With r²SCAN, we obtain for the barium strontium cadmium telluride BaSr2CdTe4 [Cmmm, no. 65] (remark: without LO-TO splitting) a highest Γ-point phonon frequency of 144 1/cm.
With GGA-PBEsol, we obtain for YMoPb intermetallic [P4/nmm, no. 129] (remark: without LO-TO splitting) a highest Γ-point phonon frequency of 218 1/cm.
Calculations on Ba3SnN [Pm-3m] with PET-OMAD-S (machine-learned potential) (remark: without LO-TO splitting) yield a highest Γ-point phonon frequency of 104 1/cm.
Calculations on Cs3F2I [P-3m1, no. 164] with r²SCAN (remark: without LO-TO splitting) yield a highest Γ-point phonon frequency of 190 1/cm.
Calculations on Co2Fe7 intermetallic [P-31m, no. 162] with HSE (remark: doubtful: the cells may be in different spin or electronic states, so their differences needn't come from the stated change; without LO-TO splitting) yield a highest Γ-point phonon frequency of 322 1/cm.
With GGA-PBEsol, we obtain for Ba4AsI5 [C2/m] (remark: without LO-TO splitting) a highest Γ-point phonon frequency of 127 1/cm.
With r2SCAN+rVV10, we obtain for ZnGeO3 [Pmma, no. 51] (remark: without LO-TO splitting) a highest Γ-point phonon frequency of 870 1/cm.
Calculations on Li2O [Pnma] (-2.4% biaxial strain in the (001) plane) with r2SCAN+D3(BJ)-ATM (remark: without LO-TO splitting) yield a highest Γ-point phonon frequency of 715 1/cm. When unstrained Li2O (antifluorite, Fm-3m) is measured, the highest zone-centre phonon is 520 cm⁻¹ (powder, Raman spectroscopy).
With SevenNet-l3i5 (machine-learned potential), we obtain for LaRhIn2 intermetallic [Cmcm, no. 63] (remark: without LO-TO splitting) a highest Γ-point phonon frequency of 135 1/cm.
Calculations on GaB2N2P [I-4m2] (+1.2% biaxial strain in the (001) plane) with GGA-PBEsol (remark: without LO-TO splitting) yield a highest Γ-point phonon frequency of 910 1/cm.
With HSE, we obtain for the bismuth nitride Bi2N [I4_1/amd, no. 141] (remark: without LO-TO splitting) a highest Γ-point phonon frequency of 135 1/cm.
With PET-OMAD-S (machine-learned potential), we obtain for AlCa2GeP [P2_1/m, no. 11] (remark: without LO-TO splitting) a highest Γ-point phonon frequency of 379 1/cm.
Calculations on InHfSeS [R3m, no. 160] with MACE-MPA-0 (machine-learned potential) (remark: without LO-TO splitting) yield a highest Γ-point phonon frequency of 275 1/cm.
With PET-MAD-S 1.6 (machine-learned potential), we obtain for the gallium germanide GaGe5 [P-3m1, no. 164] (remark: doubtful: it relaxed to a cell whose proportions differ from the given one's by over 8%; without LO-TO splitting) a highest Γ-point phonon frequency of 154 1/cm.
With MACE-MPA-0 (machine-learned potential), we obtain for Hf4AuGeN2 [P-6m2] (remark: without LO-TO splitting) a highest Γ-point phonon frequency of 321 1/cm.
With PET-OMAD-S (machine-learned potential), we obtain for Rb2MgSiS4 [I-42m] (remark: without LO-TO splitting) a highest Γ-point phonon frequency of 499 1/cm.
Calculations on Cd3InAlS6 [R3m] with r2SCAN+D3(BJ) (remark: without LO-TO splitting) yield a highest Γ-point phonon frequency of 385 1/cm.
With r2SCAN+D3(BJ), we obtain for Pt2SSe3 [Cm, no. 8] (remark: without LO-TO splitting) a highest Γ-point phonon frequency of 315 1/cm.
With r2SCAN+rVV10, we obtain for Pb2In2STe4 [P-3m1] (remark: without LO-TO splitting) a highest Γ-point phonon frequency of 203 1/cm.
With HSE03, we obtain for Rb3YBr6 [R-3] (remark: without LO-TO splitting) a highest Γ-point phonon frequency of 183 1/cm.
Calculations on the lithium lead antimonide Li4PbSb2 [R-3m, no. 166] with PET-MAD-S 1.6 (machine-learned potential) (remark: without LO-TO splitting) yield a highest Γ-point phonon frequency of 323 1/cm.
With GGA-PBEsol, we obtain for ZnAg2SiSe2S2 [C2, no. 5] (remark: without LO-TO splitting) a highest Γ-point phonon frequency of 472 1/cm.
Calculations on the vanadium titanium carbide V4TiC4 [I4/m, no. 87] with HSE (remark: without LO-TO splitting) yield a highest Γ-point phonon frequency of 781 1/cm.
With GGA-PBEsol, we obtain for RbCs2PF6 [Fm-3m, no. 225] (with the lattice vectors of Cs2RbAsF6) (remark: without LO-TO splitting) a highest Γ-point phonon frequency of 453 1/cm.
Calculations on RhBaSbO6 [P312, no. 149] with SevenNet-0+D3(BJ) (machine-learned potential) (remark: without LO-TO splitting) yield a highest Γ-point phonon frequency of 588 1/cm.
Calculations on Sc4InAl [P-6m2] (+3% shear strain between [0001] and [1-100]) with r²SCAN (remark: without LO-TO splitting) yield a highest Γ-point phonon frequency of 287 1/cm.
With GGA-PBEsol, we obtain for the lead telluride PbTe2 [I4/mcm, no. 140] (shear strain of +4.5% between the [110] and [001] directions) (remark: without LO-TO splitting) a highest Γ-point phonon frequency of 167 1/cm.
Calculations on PoSe2 [C2/m, no. 12] with PET-MAD-S 1.6+D3(BJ) (machine-learned potential) (remark: without LO-TO splitting) yield a highest Γ-point phonon frequency of 166 1/cm.
Calculations on ZrGeO4 [I41/a] (+3% biaxial strain in the (001) plane) with GGA-PBEsol (remark: without LO-TO splitting) yield a highest Γ-point phonon frequency of 720 1/cm. When unstrained ZrGeO4 (I41/a) is measured, the highest zone-centre phonon is 802 cm⁻¹ (powder, Raman spectroscopy).
With PET-OMAD-S (machine-learned potential), we obtain for AlIn4PSb4 [R3m, no. 160] (remark: without LO-TO splitting) a highest Γ-point phonon frequency of 310 1/cm.
With r²SCAN, we obtain for Al4P3As [P3m1, no. 156] (remark: without LO-TO splitting) a highest Γ-point phonon frequency of 462 1/cm.
Calculations on the molybdenum ruthenium iridium oxide MoRuIrO6 [P3m1, no. 156] (ε_biax = +0.5% in the (0001) plane) with PET-OMat-S (machine-learned potential) (remark: without LO-TO splitting) yield a highest Γ-point phonon frequency of 595 1/cm.